Ba2TiS2Se2 (#139) was studied in LDA (remark: doubtful: it includes the strain energy of another functional's geometry), where its ΔH_f equals -2.01 eV atom⁻¹.

TiPtPd (#129) was studied in HSE06, where its density of states within about 0.2 eV of the Fermi energy equals 0.402 states/eV per atom.

Within HISS, BaCuGe (#187) is found to have a computed E_gap of 0.00 eV.

Within r²SCAN, CaYSe2 (R-3m) is found to have an ab-plane ρ × λ of 16.08 10⁻¹⁶ Ω m² and a ρλ along the c-axis of 26.55 10⁻¹⁶ Ω m².

CaMo2O4 (#141) (uniaxial strain ∥ [100]: +1.2%) was studied in r²SCAN, where its highest spin magnetic moment among all atomic sites equals 1.678 μB, its E_strained − E_unstrained equals 1.484 meV/atom and its uniaxial stress (+ tensile, − compressive) equals 3.310 GPa.

CsNaO2Cl (Cm) was studied in r²SCAN, where its mass per unit volume equals 3.255 g/cm3, its avg. NN distance r_NN equals 2.206 Å, its a-axis lattice constant equals 7.021 Å, its unit-cell edge length b equals 4.334 Å, its c-axis lattice parameter equals 7.767 Å and its ∠(a, c) of the conventional cell equals 105.3 °.

ordered Sn0.125Si0.875C (#160) was studied in GFN1-xTB (tight binding), where its computed smallest valence-to-conduction band gap at the same k-point equals 2.451 eV.

Within vdW-DF-cx, ZnRh2 (Fd-3m) (on the lattice of MgRh2) (remark: doubtful) is found to have a density of states within about 0.2 eV of the Fermi energy of 1.205 states/eV per atom.

lead monotelluride (PbTe) (#194) was studied in LDA, where its V/N equals 33.2 Å^3/atom. In experiments on PbTe (Fm-3m), the volume is 29.18 Å³/atom (diffraction).

Within HSE06, Li3Zn (I4/mmm) (on the lattice of Pd3Zn) is found to have a computed E_gap of 0.00 eV.

Sr4Ir4CdInSi2 (I4mm) was studied in AM05, where its density of states within about 0.4 eV of the Fermi energy equals 0.412 states/eV per atom.

Within r²SCAN+D3(BJ), Sn2ZrSe6 (R-3) (-2.4% biaxial strain in the (0001) plane) (remark: without LO-TO splitting) is found to have a maximum zone-center phonon frequency (no LO-TO splitting) of 266 1/cm.

1T-platinum disulphide was studied in LDA, where its computed E_gap equals 0.45 eV. In experiments on it, the band gap is 0.7 eV (powder, quoted from Hulliger).

Within rVV10, V4Se4Br3Cl (#8) (remark: doubtful) is found to have a harmonic average of the effective mass of holes over crystal directions of 1.736 m_0.

RbNaLi2Se2 (P4mm) (on the lattice of RbNaLi2S2) was studied in HSE06+BSE, where its refractive index n at 589 nm with electron-hole interaction equals 2.382.

CaSnTe2 (#123) was studied in PBEsol, where its bulk modulus B_0 equals 44 GPa.

Within PET-OMat-S (machine-learned potential), LiNbO3-type lithium metatantalate (uniaxial strain ∥ [0001]: +1.5%) is found to have a wavenumber of the lowest-lying optical phonon at the Brillouin zone centre (negative if imaginary) of 137.6 1/cm, an orientation-averaged phonon thermal conductivity at room temperature of 5.300 W m⁻¹ K⁻¹, a κ_L perpendicular to c at room temperature of 4.784 W m⁻¹ K⁻¹, a κ_L,c(300 K) of 6.332 W m⁻¹ K⁻¹ and a mean κ_lat of the monoisotopic crystal at room temperature of 5.309 W m⁻¹ K⁻¹. Experimentally, unstrained LiTaO3 (R3c) has a thermal conductivity of 4.2 W/(m K) (single crystal).

Al4P2AsSb (#160) (under biaxial strain of +3% in the (0001) plane) was studied in r²SCAN+D3(BJ), where its computed smallest valence-to-conduction band gap at the same k-point equals 1.012 eV.

Mg3Zn2S3Se2 (R3m) (on the lattice of Cd3Zn2S3Se2) was studied in HSE06, where its computed smallest valence-to-conduction band gap at the same k-point equals 2.822 eV.

Within rev-vdW-DF2, magnesium telluride (MgTe) (#166) (+1% equibiaxial strain in (0001), other strain components zero) (remark: without LO-TO splitting) is found to have a maximum zone-center phonon frequency (no LO-TO splitting) of 242 1/cm.

ordered Mg0.5Zn0.5Se (#156) was studied in PBEsol, where its isotropically averaged refractive index n(λ → ∞) equals 2.445.

Sc2Ag3 (#139) (at a pressure of 5 GPa) was studied in r²SCAN (remark: without LO-TO splitting), where its maximum zone-center phonon frequency (no LO-TO splitting) equals 245 1/cm.

Within r²SCAN+rVV10, Mg4HgS2Se3 (R3m) is found to have a V/N of 25.2 Å^3/atom.

Within PBEsol, KLaZr2O6 (#123) is found to have a G_Hill of 86.50 GPa, a VRH-averaged elastic modulus E of 221.3 GPa, an elastic stiffness constant C11 of 310.9 GPa, an elastic stiffness constant C12 of 69.66 GPa and an elastic stiffness constant C13 of 100.9 GPa.

K2LiInBr2Cl4 (P1) was studied in r²SCAN, where its wavenumber of the lowest-lying optical phonon at the Brillouin zone centre (negative if imaginary) equals 27.65 1/cm, its average ε_∞ equals 2.450 and its isotropically averaged refractive index n(λ → ∞) equals 1.565.

Within SCAN, Li2MnSnSe4 (I-4) (+3% biaxial strain in the (001) plane, other dimensions held) is found to have a highest spin magnetic moment among all atomic sites of 4.416 μB.

B4 magnesium selenide (under biaxial strain of -0.75% in the (11-20) plane) was studied in PBEsol, where its E_strained − E_unstrained equals 0.549 meV/atom and its mean biaxial stress (tension positive) equals -0.442 GPa.

Within r²SCAN, CuGePO (#160) is found to have a computed smallest valence-to-conduction band gap at the same k-point of 0.562 eV.

MgCdSnS3 (P3m1) (-0.5% biaxial strain in the (11-20) plane) was studied in LDA, where its computed smallest valence-to-conduction band gap at the same k-point equals 1.013 eV.

Within r²SCAN, YNi2Zn4 (#139) is found to have an a-axis lattice constant of 6.374 Å, a c-axis lattice parameter of 4.986 Å, a mass per unit volume of 7.670 g/cm3 and an avg. NN distance r_NN of 2.515 Å.

Within r²SCAN+SOC, In2Ga2PSbAsN (#6) is found to have an energy of mixing ΔE_mix (reference states: In2Ga2PSbAs2 and In2Ga2PSbN2, both in space group Pm) of 41.90 meV/atom.

PdCu (#166) was studied in r²SCAN+rVV10, where its computed E_gap equals 0.00 eV. Experimentally, PdCu (Pm-3m) has a band gap of 0 eV (metallic, no gap).